First-principles data

## MgSiO3 post-perovskite in Cmcm, +1% uniaxial strain along [010]
rigid-ion Morse (force field) results
E_strained − E_unstrained: 0.933 meV atom⁻¹
tension-positive uniaxial stress: 3.403 GPa

## Al3Cu2PdZrSc2 in Amm2
PBEsol results
resistivity ρ at 300 K: 56.2 μΩ cm

## Ag3LiY2Ba2 in I4mm, uniaxially strained by -0.5% along [001]
PBEsol results
remark: without LO-TO splitting
highest Γ-point phonon frequency: 297 cm^-1

## MgPb2SSe2 in Imm2
r2SCAN results
mean atomic volume: 25.6 Å3/atom

## CaLuNO in Pmma
r2SCAN-L results
electron band mass: 0.35 m_e

## SnH in P-3m1
HSE06 results
computed band gap: 0.74 eV

## Y2O2ClI in P4mm, fixed La2O2ClI cell
MS2 results
computed minimum direct band gap: 4.018 eV

## Rh2MgCaC2 in Fmmm, fixed CaMgRh2N2 cell
MS-PBEl results
density of states within about 0.4 eV of the Fermi energy: 0.392 states/eV per atom

## Y4AsP2Se in P2/m
HSE06 results
bulk elastic modulus: 87 GPa

## Sb4O7 in P-1
MACE-MPA-0+D3(BJ) (machine-learned potential) results
mean atomic volume: 14.8 Å3/atom

## ordered In0.4Sc0.6N in C2/m, fixed Y2Sc3N5 cell
HSE06 results
computed band gap: 2.25 eV

## Pb2BeS3 in Immm
PET-OMat-S (machine-learned potential) results
remark: without LO-TO splitting
highest Γ-point phonon frequency: 292 cm^-1

## NbTaMg4N6 in Cm
r2SCAN results
electron band mass: 0.92 m_e

## Hg2ZnMgS4 in Cm
HSE06 results
electron band mass: 0.15 m_e

## AlSc2Y3N6 in P4/mmm
LDA results
computed band gap: 0.00 eV

## Ga2RbKF6 in P1
PBEsol results
formation enthalpy: -2.58 eV/atom

## ordered Mg0.5Zn0.5S in I-42d, uniaxially strained by +1% along [110]
HSE06 results
computed band gap: 3.85 eV

## ZnCu2I4 in I-42m, [100] axis strained by +2%, remaining dimensions unchanged
r2SCAN results
static dielectric constant ε0: 6.7

## In4BNP4 in R3m
HISS results
mean atomic volume: 20.2 Å3/atom

## CoRhCaP2 in I-4m2, +1.5% [110]/[001] shear strain
LDA results
net magnetic moment μ: 0.13 μB per atom

## Ni2YCaAs2 in P-3m1
PET-OMat-S (machine-learned potential) results
remark: without LO-TO splitting
highest Γ-point phonon frequency: 261 cm^-1

## C54 Al2Ru, uniaxially strained by -0.75% along [010]
GW (G0W0@HSE06) results
computed minimum direct band gap: 1.709 eV

## Pd2Cl5F3 in Cm, -3.6% biaxial strain parallel to (001), zero out-of-plane strain
CHGNet 0.3.0 (machine-learned potential) results
E_strained − E_unstrained: 5.842 meV atom⁻¹
mean in-plane stress σ∥ (positive = tensile): -1.361 GPa

## Ti4HfS4Se6 in P3m1, uniaxially strained by -2.4% along [1-100]
r2SCAN+D3(BJ) results
mean atomic volume: 21.1 Å3/atom

## RuNiCuAl3 in P4mm
LDA results
mean atomic volume: 12.4 Å3/atom

## PtRuCa2O6 in C2/m
HSE06 results
largest single-site spin moment (m_max): 1.590 Bohr magnetons

## Mo2CuNi in Pmm2
HSE06 results
remark: without LO-TO splitting
highest Γ-point phonon frequency: 267 cm^-1

## disilicon dinitride oxide in Cmc2_1, -0.8% biaxial strain parallel to (100)
PET-MAD-S 1.6 (machine-learned potential) results
mean atomic volume: 11.7 Å3/atom
measured: unstrained Si2N2O (Cmc21): volume = 11.82 Å³/atom (diffraction)

## ordered Mg0.5Hg0.5S in R3m
PBEsol results
remark: doubtful
ε∞ (isotropic average): 6.986
mean κ_lat (T = 300 K): 3.686 W m-1 K-1
300 K lattice thermal conductivity (LTC) transverse to the c axis: 4.505 W m-1 K-1
phonon thermal conductivity along the c-axis at 300 K: 2.049 W m-1 K-1
average lattice thermal conductivity of the isotopically pure crystal at 300 K: 3.737 W m-1 K-1
static refractive index n(0) averaged over directions: 2.643

## LaY2C3O9F3 in Amm2
PBEsol results
ε∞ (isotropic average): 3.338
static refractive index n(0) averaged over directions: 1.827

## Cu3AgPt in R3m
r2SCAN results
lowest zone-centre optic mode frequency (negative when imaginary): 47.20 cm^-1

## PbSi8C in R3m
r2SCAN+SOC results
mean atomic volume: 19.7 Å3/atom